First-principles data

## BeGaAlSe4 (I-4)
r2SCAN+D3(BJ) results
CBM effective mass: 0.22 m_0

## KTe (potassium telluride) (No. 55)
r2SCAN+D3(BJ) results
average volume per atom: 34.7 Å³ per atom
experiment: KTe (P63/mmc): volume = 42.70 Å³/atom (diffraction)

## Nb2V3Al (R-3m), +1.2% biaxial strain in the (11-20) plane
GGA-PBEsol results
remark: without LO-TO splitting
highest optical phonon frequency at Γ: 442 cm^-1

## Ti4Zr (I4/m)
r2SCAN+D3(BJ)+SOC results
average volume per atom: 18.1 Å³ per atom

## PbSn2ZnSe4 (Cm)
HSE results
E_f: -0.53 eV atom⁻¹

## Ag (Fm-3m), -0.8% uniaxial strain along [111]
SCAN results
ρλ figure of merit for basal-plane transport: 8.491 10⁻¹⁶ Ω m²
bulk resistivity × MFP, c direction: 8.379 10⁻¹⁶ Ω m²
ΔE vs. the undeformed cell: 0.436 meV atom⁻¹
σ (uniaxial, tension positive): -0.992 GPa

## Cs2AuF (cesium gold fluoride) (No. 166)
HSE results
E_f: -1.43 eV atom⁻¹

## CaZrBi2 (R-3m), +2.4% uniaxial strain along [1-100]
r²SCAN results
DOS within ~0.2 eV of E_F: 0.216 states/eV per atom
⟨v_F⟩: 5.467 10⁵ m/s
ΔE vs. the undeformed cell: 3.154 meV atom⁻¹
σ (uniaxial, tension positive): 1.430 GPa